First-principles data

When Ag2(NO3)Cl (space group Pnma, #62) is calculated with HSE06, the theoretical band gap is 3.14 eV. We ran r²SCAN on the (20-21) surface plane of SmPdCd (space group P-62m, #189) and found that its surface energy is 1.09 J/m2. We ran harmonic phonons in HSE06 (as a correction to r²SCAN's) on Mg2Ge3O8 (space group P4_332, #212) (element: O) and found that its lowest optical phonon at Γ (negative if imaginary) by HSE06 is 123 cm⁻¹, its highest phonon at Γ without the LO shift by HSE06 is 789 cm⁻¹, its lowest phonon among the waves that double the cell (negative if imaginary) by HSE06 is 70 cm⁻¹, its most imaginary phonon (negative, or 0 if there is none) by HSE06 is 0 cm⁻¹, its top of the phonon spectrum by HSE06 is 804 cm⁻¹ and its mean phonon frequency by HSE06 is 434 cm⁻¹. When the (013) surface plane of La3HgO2 (space group Immm, #71) is calculated with r²SCAN, the work function is 2.60 eV. We ran phonons alone in r²SCAN, at 300 K on Cu3AsSe4 (space group I-42m, #121) and found that its mean free path of electrons at 300 K in r2SCAN is 7.9 nm. We ran PBEsol on TiW (space group Cmmm) and found that its energy of formation is -0.02 eV/atom. When CaMg2Ga2N4 (space group P4_2/m, #84) is calculated with HSE06, the theoretical band gap is 2.70 eV. We ran r²SCAN+rVV10 on ordered AgGa0.5Al0.5Te2 (space group I-4, #82) and found that its lattice thermal conductivity in its best direction at 300 K by the Boltzmann equation in r2SCAN is 1.60 W/(m K). When MnIn2F6 (space group P-1, #2) is calculated with r²SCANh, the theoretical band gap is 3.29 eV. When LuAgTe2 (space group P3m1, #156) is calculated with Boltzmann equation in r²SCAN, the share of the lattice thermal conductivity that is tunnelling between modes at 300 K by the Boltzmann equation in r2SCAN is 14.49 %, the ratio of the best direction's lattice thermal conductivity to the worst's at 300 K by the Boltzmann equation in r2SCAN is 1.44, the lattice thermal conductivity in its worst direction at 300 K by the Boltzmann equation in r2SCAN is 0.64 W/(m K), the mean width of the phonons, as a share of their frequency, at 300 K by the Boltzmann equation in r2SCAN is 7.20 % and the mean lattice thermal conductivity in r2SCAN at 300 K is 0.825 W/(m K). When Sc5Si2Te2 (space group Cmce, #64) is calculated with r²SCAN, the volume is 21.4 Å³/atom. We ran r²SCAN on SrGeTeO6 (space group P312) and found that its bulk modulus is 112 GPa. We ran r²SCAN on the (01-11) surface of Li2Pr2Cu15 (space group R-3m) and found that its surface energy is 1.28 J/m2. We ran HSE06 on KAg3S2 (space group Fd-3m) and found that its theoretical least direct gap is 2.37 eV. We ran r²SCAN on the (011) surface plane of CdSO4 (space group Cmcm, #63) and found that its surface energy is 0.52 J/m2. We ran r²SCAN on the (010) surface plane of NdNbO4 (space group C2/c, #15) and found that its surface energy is 0.81 J/m2. We ran r²SCAN on the (001) surface plane of ordered Hg0.8Cd0.2Se (space group I-4m2, #119) and found that its surface energy is 0.15 J/m2. We ran r²SCAN on sinoite (Si2ON2) and found that its volume is 11.9 Å³/atom. Experiment gives Si2ON2 (Cmc21) a volume of 11.76 Å³/atom (diffraction). When Ti2InC MAX phase is calculated with r²SCAN, the phonon-limited resistivity at 300 K along the best direction in r2SCAN, with any correction for spin-orbit coupling is 8.73 μΩ cm. We ran HSEsol on In2GeTe (space group I-42d, #122) and found that its theoretical least direct gap is 0.49 eV, its density is 5.64 g/cm³ and its energy above competing phases is 15 meV/atom. When In2V2O7 (space group Pnma) is calculated with r²SCAN+U+rVV10, the net moment is 0.18 μB/atom. We ran r²SCAN+rVV10 on Ca6HfO8 (space group Fm-3m, #225) and found that its shear modulus is 76 GPa and its Young's modulus is 186 GPa. When BaMnS2 (space group Pnma, #62) is calculated with r²SCAN, the volume is 25.4 Å³/atom. When Ta5Mo (space group P4/mmm, #123) is calculated with r²SCAN, the net moment is 0.00 μB/atom. When Ti2Ag (space group I4/mmm, #139) is calculated with r²SCAN, the net moment is 0.00 μB/atom. We ran r²SCAN+rVV10 on the (116) surface of MgHgGe2P4 (space group I-4) and found that its surface energy is 0.91 J/m2. When PdPtTe3 (space group R-3m, #166) is calculated with r²SCAN+rVV10, the bulk modulus is 64 GPa. We ran HSEsol on Sr2CdO2Cl2 (space group C2/m, #12) and found that its theoretical least direct gap is 5.12 eV, its density is 4.40 g/cm³ and its energy above competing phases is 18 meV/atom. When ordered Hg0.5Cd0.5Te0.5Se0.5 (space group R3m, #160) is calculated with Boltzmann equation in r²SCAN+rVV10 (remark: without scattering by electrons), the ratio of the best direction's lattice thermal conductivity to the worst's at 300 K by the Boltzmann equation in r2SCAN is 1.46, the lattice thermal conductivity in its worst direction at 300 K by the Boltzmann equation in r2SCAN is 0.70 W/(m K) and the mean lattice thermal conductivity at 300 K by the Boltzmann equation in r2SCAN is 0.91 W/(m K). We ran r²SCAN on LiMn3O6 (space group C2/m, #12) and found that its shear modulus is 47 GPa and its Young's modulus is 116 GPa. When ordered Sr1.5Ca1.5Ru2O7 (space group P1, #1) is calculated with r²SCAN, the density is 5.55 g/cm³, the energy above competing phases is 20 meV/atom, the cohesive energy is 5.43 eV/atom and the states at Fermi level is 0.19 per eV per atom. When Pt2InSe3 (space group P-3m1, #164) is calculated with r²SCAN, the free path beyond which half of the heat is carried at 300 K by the Boltzmann equation in r2SCAN is 22.9 nm, the share of the heat-carrying phonons' scattering that is by four-phonon collisions at 300 K by the Boltzmann equation in r2SCAN is 9.2 % and the rise in the lattice thermal conductivity in r2SCAN at 300 K with one isotope of each element is 1.53 %.